Calculated properties

compound; symmetry; case; lab value; theory; remark; phonon thermal conductivity along the c-axis at 300 K [W/(m·K)]
Ga4P2AsSb; P3m1; -; -; DFT-r2SCAN; doubtful; 18.55
WSeS; #164; 4/4 SL; -; rVV10; doubtful; 1.397
Zn4Cd2S3Te3; #156; -; -; DFT-r2SCAN; doubtful; 1.897
Ge5SnN8; R-3m; -; -; DFT-PBEsol; doubtful; 32.88
NbAsO5; #85; -; -; DFT-r2SCAN; doubtful; 6.253
Ag2CdSiS4; I-42m; -; -; DFT-PBEsol; doubtful: two programs disagree under PBEsol; 0.745
Al4InAs4P; #160; -; -; DFT-r2SCAN; doubtful; 10.64
1T-SnS2; -; -; SnS2 (P-3m1): thermal conductivity 3.45 W/(m K) (nanostructure, 16 nm, in the basal plane, 295 K, microfabricated thermoelectric measurement platform); rVV10; doubtful: two programs disagree under rVV10; 2.165